Compound & Symmetry & measured & Method & Result \\
\hline
CoCs$_{2}$O$_{3}$ & #12 & - & r2SCAN+U & atomic volume 22 Å³ per atom \\
Ni$_{2}$O$_{6}$RuSc & #146 & - & r2SCAN+U & atomic volume 10 Å³ per atom \\
Ge$_{7}$Pa$_{3}$Si$_{2}$ & #123 & - & r2SCAN & mass per unit volume 9.25 g/cm³; E$_{hull}$ (compound itself excluded from the hull) 14 meV/atom; cohesive energy (E$_{coh}$) 5.03 eV atom⁻¹; D(E$_{F}$) 0.59 per eV per atom \\
CsCrO2 & R-3m & - & r2SCAN+U & calculated E$_{g}$^dir 2.83 eV \\
B$_{2}$FLi$_{2}$NaO$_{4}$ & #72 & - & r2SCAN & enthalpy of formation -2.6 eV atom⁻¹ \\
cesium periodate & #88 & - & r2SCAN & magnetic moment per atom 0.0 μB per atom \\
zirconium nickel tin half-Heusler & - & smallest direct gap = 1.0 eV (half-Heusler, single crystal, optical reflectivity with Kramers-Kronig analysis) & r2SCAN & calculated E$_{g}$^dir 1.16 eV \\
F$_{6}$NaNiZn & #1 & - & r2SCAN+U & atomic volume 12 Å³ per atom \\
Fr$_{2}$O$_{11}$Ta$_{4}$ & #164 & - & r2SCAN & magnetic moment per atom 0.0 μB per atom \\
H$_{4}$LuV & #123 & - & r2SCAN & largest site-resolved magnetic moment 1.40 μB; net magnetization 0.41 T; spin polarization ratio at the Fermi energy (absolute value) 3 %; lowest energy among non-FM spin configurations, referenced to FM 13 meV per magnetic atom \\
AgAlS2 & P-4m2 & AgAlS2 (chalcopyrite, I-42d): band gap = 3.13 eV, density = 3.94 g/cm³ & HSE06 & calculated E$_{g}$^dir 2.69 eV; mass per unit volume 3.87 g/cm³ \\
Ag2TeO4 & Cmmm & - & r2SCAN & calculated band gap 0.0 eV \\
BaTaNbO6 & P-6c2 & - & HSE06 & calculated E$_{g}$^dir 5.32 eV \\
MnTaV & #38 & - & r2SCAN & largest site-resolved magnetic moment 2.45 μB; net magnetization 0.00 T; spin polarization ratio at the Fermi energy (absolute value) 0.0 %; lowest energy among non-FM spin configurations, referenced to FM -24 meV per magnetic atom \\
Y4Co4Ga & C2/m & - & PBEsol+DMFT at 600 K with a fixed double counting, paramagnetic & DMFT bandgap E$_{g}$ in the PM phase 0.0 eV; correlation-induced mass enhancement calculated with DMFT 1.5; γ$_{DMFT}$ per f.u. 39.4 mJ/(mol K²); max. local √⟨m_z²⟩ (DMFT) 1.47 μB; largest long-lived local moment along one axis in paramagnetic DMFT 0.4 μB \\
silver(II,III) oxide & #223 & - & PBE & enthalpy of formation 0.1 eV atom⁻¹ \\